Simulation summary

Task: estimate the r2SCAN result for SeTe2Zn3 [Cc, no. 9].
Answer: bulk modulus B_0 54 GPa

Task: estimate the HSEsol result for zircon-type O4VY (ε = +1.5% along [001], all other strain components zero).
Answer: theoretical minimum direct band gap 4.322 eV
As measured, unstrained O4VY (zircon, I41/amd) has a band gap of 3.8 eV (single crystal, optical absorption and reflectance).